First-principles data

BeCdGe2As4 (space group I-42m)
functional: Boltzmann equation in the hybrid HSE06
fractional contribution of the wave-like channel to κ_ph at T = 300 K (BTE, HSE06 force constants): 0.00 %
max/min LTC anisotropy at 300 K (DFT-HSE06 + BTE): 1.41
smallest principal value of the HSE06 BTE lattice thermal conductivity tensor at 300 K: 13.62 W/m-K
mean relative phonon linewidth at 300 K (BTE, HSE06): 0.50 %
κ_l,avg (HSE06, T = 300 K): 17.34 W/m-K

Ag2CuTaTe4 (silver copper tantalum telluride) (space group P-42m)
functional: HSEsol
calculated E_g (direct): 2.25 eV
calculated band gap in the presence of spin-orbit coupling: 1.68 eV
theoretical density: 6.73 g cm⁻³
energy above the convex hull of competing phases: -2 meV/atom

InNbO4 (indium niobium oxide) (space group P2/c)
functional: r²SCAN
cell volume per atom: 12.1 A^3/atom
experimental value: volume = 11.96 Å³/atom (diffraction)

Sc3AuO (scandium gold oxide) (space group Imma)
functional: r2SCAN+rVV10
magnetic moment per atom: 0.00 μ_B/atom

DyCo3Si2 (dysprosium cobalt silicide) (space group P6/mmm)
functional: r²SCAN
E_form: -0.60 eV/atom

double perovskite Sr2YTaO6
functional: r²SCAN
theoretical density: 6.38 g cm⁻³
energy above the convex hull of competing phases: -45 meV/atom
E_coh per atom: 6.72 eV/atom

MnCo2Ga4 intermetallic (space group P4/mmm), (312) surface
functional: r²SCAN
E_surf: 1.56 J m⁻²

Sm3NiSi2 (samarium nickel silicide) (space group Pnma), (201) surface
functional: r²SCAN
work function φ: 3.29 eV

(101)-oriented CIF3 surface (space group Cmce)
functional: r2SCAN+rVV10
E_surf: 0.10 J m⁻²

As2SeS2 (space group R-3m), (0001) surface
functional: r2SCAN+rVV10
E_surf: 0.16 J m⁻²

3C-GaP, carriers: holes
functional: PBEsol, with HSE06's band energies
hole mobility μ_h along the most favorable axis, calculated with full matrix elements: 260 cm²/(V s)
weighted hole mobility μ(m*_DOS/m_e)^(3/2): 210 cm²/(V s)
hole transport relaxation time τ_h: 72 fs
magnitude of the Seebeck coefficient at a hole concentration of 10¹⁸ cm⁻³ in that model: 430 μV K⁻¹
ρ_acoustic/ρ_total for holes, to the nearest 5%: 30 %
valence-band DOS mass m*_DOS based on HSE06 band energies: 0.87 m_e

NbTe4 (niobium telluride) (space group P4/ncc)
functional: r2SCAN+rVV10
theoretical density: 6.75 g cm⁻³
energy above the convex hull of competing phases: -28 meV/atom
E_coh per atom: 3.74 eV/atom
density of states at the Fermi level: 0.15 per eV per atom